crystal	symmetry	functional	result	observed
LiRu2Cl6	P-31m	r2SCAN	highest magnetic moment on any atom 0.38 Bohr magnetons; magnetization 0.06 T; absolute spin polarisation at the Fermi level 100 %; FM stabilisation energy against the most favourable competing order 2 meV per magnetic atom	-
Co2O5P	C2/c, monoclinic	r2SCAN+U	density 4.39 g/cm^3; energy above the convex hull of competing phases 20 meV/atom	-
MnTa	Pm-3m, cubic	r2SCAN	ΔEf -0.13 eV/atom	-
BiCo2SbZr2	P-4m2, tetragonal	r2SCAN+rVV10	net magnetic moment μ 0.00 μ_B/atom	-
BaO5Ti2	C2, monoclinic	r2SCAN	density 5.09 g/cm^3; energy above the convex hull of competing phases 5 meV/atom; atomization energy per atom 6.59 eV/atom	density 5.2 g/cm³ (monoclinic, single crystal)
Lu6O18Sc5Tl	Pm, monoclinic	HSE06	ΔEf -3.38 eV/atom	-
TmCoIrB2	Fdd2	PBE	bulk modulus K 180 GPa	-
cubic BaO3Zr	Pm-3m, cubic	r2SCAN	ΔEf -3.60 eV/atom	formation enthalpy -1779 kJ/mol, or -3.688 eV/atom (cubic perovskite, powder, 298.15 K, bomb calorimetry)
Cl2ORh	Immm, orthorhombic	r2SCAN+rVV10	density 4.39 g/cm^3; atomization energy per atom 3.51 eV/atom; density of states at the Fermi energy 0.217 per eV per atom	-
CsCu4Sb2	R-3m, rhombohedral	r2SCAN+rVV10	calculated electronic band gap 0.00 eV	-
Be2CaN2	I4/mcm, tetragonal	r2SCAN	ΔEf -1.25 eV/atom	-
BIr3Lu5	P63/mcm, hexagonal	r2SCAN	ΔEf -0.64 eV/atom	-
Cu5La2Zn12	R-3m, rhombohedral	r2SCAN	ΔEf -0.26 eV/atom	-
Cu2F5K	Cmmm, orthorhombic	r2SCAN	net magnetic moment μ 0.00 μ_B/atom	-
wurtzite BrLi	P63mc, hexagonal	r2SCAN	density 2.88 g/cm^3; atomization energy per atom 3.20 eV/atom	BrLi (Fm-3m): cohesive energy 149 kcal/mol; BrLi (phase not stated): density 3.464 g/cm³ (298 K, cubic)
CsCu3OTe	P3m1, trigonal	r2SCAN	density 4.79 g/cm^3; energy above the convex hull of competing phases 154 meV/atom; atomization energy per atom 3.44 eV/atom	-